Calculated properties

| Formula | Symmetry | System | Functional | Result | measured |
|---|---|---|---|---|---|
| rutile GeO2 | P42/mnm | (100) surface, 4.4 Å film | HSE06 | calculated smallest direct gap 4.452 eV | bulk GeO2 (rutile, P42/mnm): band gap 4.68 eV (10 K, optical absorption) |
| MgCuCr4Se8 | F-43m | - | PET-OMat-S (machine-learned potential) | VRH shear modulus G 25.44 GPa; Young's modulus (Voigt–Reuss–Hill average) 67.83 GPa; max. Γ phonon freq. (computed cell) 312.9 cm⁻¹; mixing enthalpy with respect to I41/amd CuCr2Se4 and I41/amd MgCr2Se4 5.269 meV/atom; Poisson's ratio from the Hill-averaged bulk and shear moduli 0.333; speed of sound (longitudinal, polycrystalline) 4.426 km s⁻¹ | - |
| galena (PbS) | Fm-3m | - | MACE-MPA-0 (machine-learned potential) | mean atomic volume 27.3 Å^3/atom | volume 25.91 Å³/atom (150 K, diffraction) |
| β-V2N | P-31m | neutral B interstitial, 27-atom cell | PBEsol | largest displacement of a host atom 0.108 angstrom | - |
| AgBiO2 | R-3m | - | PBE+D3 | mean atomic volume 18.8 Å^3/atom | - |
| HfMoC | P3m1 | (11-20)-oriented surface, 4.7 Å thick film | PBE | workfunction 3.41 eV | - |
| ZrSnSe4 | - | Ga substituting for Sn in a sheet, 1 in 6 | PBEsol | calculated energy gap between occupied and unoccupied states 0.000 eV | - |
| ZnSiPAs | R3m | (11-20)-oriented surface, 9.7 Å thick film | PBEsol | density of states within about 0.2 eV of the Fermi energy 0.244 states/eV per atom | - |
| Fe2PtNi9 | P4/mmm | - | PBE | ΔH_f -0.08 eV atom⁻¹ | - |
| ZrNb2CN2 | Immm | - | MACE-MPA-0 (machine-learned potential) | lowest zone-centre optic mode frequency (negative when imaginary) 100.8 cm⁻¹ | - |
| ordered Mg0.5Cd0.5Te | P4/mmm | vanadium-on-cadmium substitution, 1/8 substitution | LDA | lattice parameter a 4.169 angstrom; c-axis length 5.878 angstrom; avg. dopant–NN distance (6 neighbors) 2.775 angstrom; change in cell volume per atom -1.197 % | - |
| ordered In0.5Al0.5N | P3m1 | (11-20)-oriented surface, 5.0 Å thick film | PBE | ionization potential (IP) 5.09 eV | - |